[DFT (PBEsol)] α-cristobalite SiO2 (P43212): lattice constant a = 5.045 Å [experiment: a = 4.97, c = 6.94 Å (low-cristobalite)]
[r2SCAN meta-GGA] monoclinic Y2TaNbO8 (C2), point defect Hf_Y (site 2 of 2), 1 out of 4: lattice constant a = 6.958 Å, lattice constant b = 10.80 Å, lattice constant c = 5.074 Å, mean distance from the doped site to its 8 nearest neighbours = 2.218 Å, change in volume per atom = -3.183 %
[DFT (PBEsol)] rhombohedral Li3Ga2 (R-3m): lattice constant a = 4.342 Å, lattice constant c = 13.79 Å, density = 3.546 g/cm³, mean distance to the nearest neighbour = 2.660 Å, shortest distance between two atoms = 2.653 Å [experiment: a = 4.367, c = 13.896 Å (Al2Li3 type)]
[DFT (PBEsol)] L21 VMn2Al (remark: doubtful): lattice constant a = 5.742 Å, density = 6.590 g/cm³, mean distance to the nearest neighbour = 2.486 Å, shortest distance between two atoms = 2.486 Å [experiment: a = 5.909 Å (L2_1 Heusler, polycrystal, 298 K, as-cast, partial atomic disorder, X-ray diffraction)]
[PBE+D3(BJ)] rhombohedral Mg2SiSe6S (R3): lattice constant a = 6.385 Å, lattice constant c = 19.66 Å, density = 4.181 g/cm³, mean distance to the nearest neighbour = 2.326 Å, mean spacing of the layers = 6.554 Å
[PBE+D3(BJ)] monoclinic As4P (Cm): lattice constant a = 13.42 Å, lattice constant b = 3.727 Å, lattice constant c = 9.185 Å
[DFT (PBEsol)] α-Zn3P2 (P42/nmc), Ge substituting for P (site 3 of 3), 1 in 16: lattice constant a = 7.967 Å, lattice constant c = 11.31 Å, mean distance from the doped site to its 6 nearest neighbours = 2.470 Å, change in volume per atom = 0.315 %
[DFT (PBE)] tetragonal AuGaGeSe4 (I-4): lattice constant a = 5.775 Å, lattice constant c = 10.87 Å, density = 6.003 g/cm³, mean distance to the nearest neighbour = 2.461 Å, mean distance from Se to its 3 nearest neighbours = 2.506 Å
[DFT (PBEsol)] orthorhombic GaAlN2 (Pmn21), point defect Cd_Ga, 1 out of 8: lattice constant a = 3.152 Å, lattice constant b = 5.511 Å, lattice constant c = 5.144 Å, mean distance from the doped site to its 4 nearest neighbours = 2.172 Å, change in volume per atom = 2.152 %
[DFT (PBE)] AlB4N4P (R3m), Zn substituting for B (site 4 of 4), 1 in 16: lattice constant a = 2.802 Å, lattice constant c = 35.90 Å, mean distance from the doped site to its nearest neighbour = 1.827 Å, change in volume per atom = 1.437 %
[r2SCAN meta-GGA] rhombohedral scandium orthoaluminate (ScAlO3) (R-3): lattice constant a = 5.035 Å, lattice constant c = 13.76 Å, density = 3.956 g/cm³, mean distance to the nearest neighbour = 1.919 Å, shortest distance between two atoms = 1.890 Å [experiment: ScAlO3 (perovskite, Pnma): density = 4.28 g/cm³]
[DFT (PBE)] rhombohedral TiMoAl10 (R-3), point defect Sn_Al (next to 9 Al and 3 Ti), 1 out of 40: lattice constant a = 5.021 Å, lattice constant c = 26.52 Å, mean distance from the doped site to its 12 nearest neighbours = 2.912 Å, change in volume per atom = 1.157 %
[DFT (PBEsol)] trigonal HfTi2N3 (P-3m1): lattice constant a = 3.059 Å, lattice constant c = 7.423 Å, density = 8.732 g/cm³, mean distance to the nearest neighbour = 2.143 Å, shortest distance between two atoms = 2.118 Å
[DFT (PBEsol)] milotaite (PdSbSe), point defect Br_Se, 1 out of 8: lattice constant a = 6.337 Å, mean distance from the doped site to its 4 nearest neighbours = 2.727 Å, change in volume per atom = 1.191 %
[DFT (PBEsol)] In2PSb (R3m): lattice constant a = 4.373 Å, lattice constant c = 21.55 Å, density = 5.336 g/cm³, mean distance to the nearest neighbour = 2.616 Å, shortest distance between two atoms = 2.542 Å
[DFT (PBEsol)] orthorhombic InGaPAs (Pmm2), point defect C_P, 1 out of 8: lattice constant a = 3.988 Å, lattice constant b = 4.041 Å, lattice constant c = 5.760 Å, mean distance from the doped site to its 4 nearest neighbours = 2.110 Å, change in volume per atom = -3.021 %
[DFT (PBEsol)] tistarite (titanium sesquioxide): lattice constant a = 5.040 Å, lattice constant c = 13.88 Å, density = 4.692 g/cm³, mean distance to the nearest neighbour = 1.999 Å, shortest distance between two atoms = 1.999 Å [experiment: a = 5.148, c = 13.63 Å (corundum type), density = 4.49 g/cm³ (corundum)]
[DFT (PBE)] tetragonal SnSi3 (P-4m2), point defect As_Sn, 1 out of 8: lattice constant a = 4.028 Å, lattice constant c = 5.784 Å, mean distance from the doped site to its 4 nearest neighbours = 2.470 Å, change in volume per atom = -1.703 %
[DFT (PBEsol)] Hf5CN4 (R-3m), O substituting for N (site 1 of 2), 8.33% O: lattice constant a = 3.197 Å, lattice constant c = 39.05 Å, mean distance from the doped site to its 6 nearest neighbours = 2.342 Å, change in volume per atom = 0.122 %
[r2SCAN meta-GGA] monoclinic HfSi7C8 (Pm): lattice constant a = 5.449 Å, lattice constant b = 3.135 Å, lattice constant c = 10.30 Å
[r2SCAN meta-GGA] monoclinic GaAl4As3Sb2 (Cm), point defect In_Al (next to 3 As and 1 Sb), 1 out of 12: lattice constant a = 7.227 Å, lattice constant b = 20.83 Å, lattice constant c = 4.171 Å, mean distance from the doped site to its 4 nearest neighbours = 2.678 Å, change in volume per atom = 1.348 %
[DFT (PBE)] cubic trilithium antimonide (Li3Sb) (Fm-3m): lattice constant a = 6.556 Å, density = 3.361 g/cm³, mean distance to the nearest neighbour = 2.839 Å, shortest distance between two atoms = 2.839 Å [experiment: a = 6.576 Å, density = 3.29 g/cm³ (β)]
[DFT (PBEsol)] w-boron nitride, point defect Ge_B, 1 out of 18: lattice constant a = 2.576 Å, lattice constant c = 4.278 Å, mean distance from the doped site to its 4 nearest neighbours = 1.795 Å, change in volume per atom = 4.457 %
[DFT (PBE)] rhombohedral Pb4SnS4Se (R3m): lattice constant a = 4.255 Å, lattice constant c = 52.13 Å
[DFT-LDA] trigonal CdZnSSe (P3m1), point defect Cl_Se, at a (0001) biaxial strain of -1.5% (ordered structure's axes), site fraction 1/9: lattice constant a = 3.895 Å, lattice constant c = 6.798 Å, mean distance from the doped site to its 4 nearest neighbours = 2.598 Å, change in volume per atom = 0.601 %
[r2SCAN meta-GGA] tetragonal niobium mononitride (NbN) (I41md), point defect Ti_Nb, 1 out of 18: lattice constant a = 2.895 Å, lattice constant c = 10.30 Å, mean distance from the doped site to its 6 nearest neighbours = 2.218 Å, change in volume per atom = -0.662 %
[DFT (PBEsol)] CsRbSnI6 (F-43m), Sb substituting for Sn, 1 in 4: lattice constant a = 11.51 Å, mean distance from the doped site to its 6 nearest neighbours = 2.909 Å, change in volume per atom = 0.239 %
[DFT (PBE)] trigonal Hg2SSe (P3m1): lattice constant a = 4.336 Å, lattice constant c = 7.100 Å, density = 7.358 g/cm³, mean distance to the nearest neighbour = 2.630 Å, shortest distance between two atoms = 2.603 Å
[DFT (PBEsol)] cubic Ti6IrAu (Pm-3), point defect Cd_Au, 1 out of 4: lattice constant a = 5.007 Å, mean distance from the doped site to its 12 nearest neighbours = 2.849 Å, change in volume per atom = 0.768 %
[DFT (PBEsol)] tetragonal thallium tetrafluoroaluminate (TlAlF4) (P4/mmm): lattice constant a = 3.650 Å, lattice constant c = 6.329 Å [experiment: a = 3.61, c = 6.37 Å (KAlF4 type)]
[DFT (PBE)] orthorhombic OsPAs (Pmn21), point defect Te_As, 1 out of 8: lattice constant a = 3.036 Å, lattice constant b = 5.338 Å, lattice constant c = 6.108 Å, mean distance from the doped site to its 4 nearest neighbours = 2.602 Å, change in volume per atom = 2.215 %
[PBE+D3(BJ)] orthorhombic W2S3Se (Pmm2): lattice constant a = 3.185 Å, lattice constant b = 12.34 Å, lattice constant c = 5.512 Å